Relaxed structures from a DFT study of interstitial N in HfS2 (P-3m1)

They can include metastable forms and reference structures, such as a clean host or a free molecule. Learned potentials proposed many of the starting structures, and made any amorphous part.

A periodic cell (Hf18NS36, atomic moments summing to 0.7 μB), relaxed in r2SCAN+rVV10 with forces of up to 0.20 eV/Å left:
55
Lattice="10.8913 0 0 5.4457 9.4321 0 0 0 11.7602" pbc="T T T"
Hf 9.212 3.115 0.119
N 11.098 2.076 0.685
S 3.585 2.14 1.307
S 12.723 5.195 1.324
S 7.238 8.447 1.327
S 14.605 8.456 1.348
S 7.208 2.096 1.406
S 5.466 5.27 1.376
S 9.113 5.315 1.393
S 10.897 8.414 1.37
S 10.42 2.281 2.183
S 1.792 1.024 4.443
S 5.443 1.01 4.429
S 7.27 4.145 4.432
S 3.604 4.157 4.425
S 5.43 7.319 4.426
S 9.073 7.299 4.424
S 12.68 7.312 4.443
S 9.045 1.014 4.483
S 10.874 4.156 4.48
Hf 5.431 3.114 5.842
Hf 3.617 6.255 5.848
Hf 7.245 6.252 5.838
Hf 9.059 9.399 5.841
Hf 1.813 3.11 5.894
Hf 9.049 3.109 5.93
Hf 10.873 6.259 5.885
Hf 5.436 9.393 5.89
Hf 12.677 9.394 5.897
S 3.632 2.054 7.285
S 7.221 2.063 7.314
S 10.883 2.058 7.318
S 5.433 5.208 7.271
S 9.046 5.221 7.307
S 12.702 5.215 7.3
S 7.254 8.34 7.282
S 14.506 8.342 7.3
S 10.861 8.351 7.305
S 1.898 1.035 10.132
S 3.694 4.256 10.231
S 10.851 4.263 10.234
S 5.475 7.345 10.237
S 5.475 1.074 10.263
S 9.053 1.101 10.279
S 7.342 4.187 10.337
S 9.095 7.358 10.271
S 12.743 7.372 10.287
Hf 1.831 3.151 11.518
Hf 0.068 0.055 11.574
Hf 3.661 0.028 11.692
Hf 7.285 0.038 11.717
Hf 5.494 3.173 11.682
Hf 3.656 6.326 11.72
Hf 7.292 6.288 11.696
Hf 10.918 6.312 11.691
